First-principles data

We ran rVV10 on ordered SnS₁.₅Te₀.₅ (P3̄m1) and found that its volume per atom is 26.2 Å^3/atom.
We ran HSE06 on PdNaRbC₂ (P3m1) and found that its volume per atom is 23.5 Å^3/atom.
We ran PBEsol on V2TaNbC4 (Pmmm) and found that its volume per atom is 10.0 Å^3/atom.
We ran PET-OMAD-S (machine-learned potential) on ordered Ba₁.₅Ca₀.₅Mg (P4/mmm) and found that its volume per atom is 42.6 Å^3/atom.
We ran PBEsol on zinc-blende GaP (F-43m) and found that its volume per atom is 20.1 Å^3/atom. Measurements on it find a volume of 20.24 Å³/atom (diffraction).
We ran MACE-MPA-0 (machine-learned potential) on InFeBa₂O₆ (Fm3̄m) (remark: not the ground state) and found that its volume per atom is 14.1 Å^3/atom.
We ran PBEsol on AgPd (Fd3̄m) and found that its volume per atom is 15.5 Å^3/atom.
We ran AM05 on Hg₂La₃ (I4/mmm) and found that its volume per atom is 29.2 Å^3/atom.
We ran LDA on AlCrS₃ (Cmc2₁) and found that its volume per atom is 18.0 Å^3/atom.
When TiVGe₄ (C2/m) is calculated with BEEF-vdW, the volume per atom is 15.7 Å^3/atom.
When MnPb₂I₆ (P3̄1m) is calculated with rVV10, the volume per atom is 40.2 Å^3/atom.
We ran EAM (force field) on Ag₇Ni (Fm3̄m) and found that its volume per atom is 16.5 Å^3/atom.
We ran HSE06 on Cu2CdSiSe2Te2 (C2) and found that its volume per atom is 25.4 Å^3/atom.
When GaNb₂P (R3̄m) is calculated with PBEsol, the volume per atom is 16.7 Å^3/atom.
When ordered Hf₁.₅Zr₀.₅Sn (P4̄m2) (biaxial ε∥ = -0.5%, (001) plane) is calculated with PBEsol, the volume per atom is 21.7 Å^3/atom.
We ran CHGNet 0.3.0 (machine-learned potential) on ordered MgSe₀.₅Te₀.₅ (P3m1) and found that its volume per atom is 30.6 Å^3/atom.
We ran r2SCAN on MoWN2 (P-6m2) and found that its volume per atom is 11.7 Å^3/atom.
When AlAuS₂ (Pccm) is calculated with vdW-DF3-opt1, the volume per atom is 21.7 Å^3/atom.
We ran r2SCAN on AlMoTi₄ (P4/mmm) and found that its volume per atom is 16.4 Å^3/atom.
We ran PBEsol on GaInAlBAs₄ (Pm) (at 6 gigapascals) and found that its volume per atom is 20.1 Å^3/atom.
We ran PBEsol on Sr3CaPt6Zn2 (R3m) and found that its volume per atom is 19.0 Å^3/atom.
We ran optB88-vdW on HfPtS4 (P-3m1) and found that its volume per atom is 20.9 Å^3/atom.
When Cu₂HfSc₂ (P3̄m1) is calculated with BLYP, the volume per atom is 20.0 Å^3/atom.
We ran HSE06 on MgCa₂Sr₂Ba (I4̄m2) and found that its volume per atom is 47.7 Å^3/atom.